| crystal | symmetry | case | method | remark | incompressibility [GPa] | measured |
|---|---|---|---|---|---|---|
| monoclinic TlBiTeSe | C2/m, No. 12 | - | PET-OMAD-S (machine-learned potential) | - | 37 | - |
| HfTi2CN2 | P-3m1 | - | PBEsol | - | 266 | - |
| hexagonal TiCuAl2 | P-6m2, No. 187 | - | r²SCAN | - | 120 | - |
| hcp Y | P63/mmc | at 1 GPa | PBEsol | - | 45 | Y (P63/mmc) at ambient pressure: bulk modulus 41.2 GPa (CRC Handbook value) |
| ZnTe | F-43m | +0.8% biaxial strain in the (001) plane | PBEsol | - | 50 | unstrained ZnTe (F-43m): bulk modulus 50 GPa |
| WMoC | I-4m2 | - | PET-MAD-S 1.6 (machine-learned potential) | - | 297 | - |
| trigonal CaMg2Bi2 | P-3m1, No. 164 | at 4 GPa | PET-OMAD-S (machine-learned potential) | - | 52 | CaMg2Bi2 (P-3m1) at ambient pressure: bulk modulus 37 GPa (synchrotron XRD in a diamond anvil cell) |
| cubic CdS | F-43m, No. 216 | at 4 GPa | PBEsol | - | 80 | CdS (hexagonal, P63mc) at ambient pressure: bulk modulus 61.4 GPa (single crystal, 293 K, Reuss value from single-crystal elastic constants) |
| PtCuAl | P3m1 | - | EAM (force field) | doubtful: it relaxed to a cell whose proportions differ from the given one's by over 8% | 147 | - |
| tetragonal TaCo2Ag | P4/mmm, No. 123 | - | MACE-MPA-0 (machine-learned potential) | - | 209 | - |
| orthorhombic ZrScN2 | Pmmn, No. 59 | 2 + 2 superlattice | r²SCAN | - | 238 | - |
| Ni4GeSi3 | R3 | - | PBEsol | - | 185 | - |
| wurtzite GaSb | - | - | PBEsol | - | 51 | GaSb (F-43m): bulk modulus 57 GPa |
| body-centered cubic Ta | - | at 12 GPa | PET-OMAD-S (machine-learned potential) | - | 220 | Ta (Im-3m) at ambient pressure: bulk modulus 200 GPa (300 K) |
| Si | - | - | PBE | - | 89 | bulk modulus 100 GPa (single crystal, 298 K, from single-crystal elastic constants) |
| Hf2CO | P-3m1 | - | SevenNet-0 (machine-learned potential) | - | 184 | - |
| rhombohedral CdCSe3 | R-3c, No. 167 | - | PBE | - | 38 | - |
| orthorhombic ZrTa3C4 | Pmmm, No. 47 | - | PET-MAD-S 1.6 (machine-learned potential) | - | 245 | - |
| trigonal BaAlGeH | P3m1, No. 156 | +1.6% uniaxial strain along [0001] | PBEsol | - | 49 | - |
| ZrTi3N4 | Pm-3m | - | PET-OMAD-S (machine-learned potential) | - | 252 | - |
| NbN | Fm-3m | - | PBEsol | - | 336 | bulk modulus 292 GPa (single crystal, from measured single-crystal elastic constants) |
| cubic SrSn3Te4 | Pm-3m, No. 221 | - | PBEsol | - | 45 | - |
| RuCoSi2 | P4/mmm | - | PBEsol | - | 256 | - |
| tetragonal NbRuRhAl | P4mm, No. 99 | - | PET-OMat-S (machine-learned potential) | - | 206 | - |
| RuSe2 | Pa-3 | - | PET-OMAD-S (machine-learned potential) | - | 144 | - |
| wurtzite BAs | - | - | PBEsol | - | 141 | BAs (zinc blende, F-43m): bulk modulus 148 GPa |
| cubic SrCd3O4 | Pm-3m, No. 221 | - | PET-OMAD-S (machine-learned potential) | - | 124 | - |
| tetragonal ordered Ga0.5Al0.5As | P-4m2, No. 115 | - | PBEsol | - | 71 | - |
| MoSiC2 | P63mc | - | PBEsol | - | 224 | - |
| cubic Ir2P | Fm-3m, No. 225 | - | PBE | - | 280 | bulk modulus 306 GPa (cubic anti-fluorite (CaF2-type), 300 K, synchrotron powder XRD in diamond anvil cell) |
| tetragonal Na4Mg3ZnAs4 | I-42m, No. 121 | - | LDA | - | 40 | - |
| w-BN | P63mc, No. 186 | -1.2% biaxial strain in the (10-10) plane | PBEsol | - | 417 | unstrained BN (wurtzite, P63mc): bulk modulus 400 GPa (300 K) |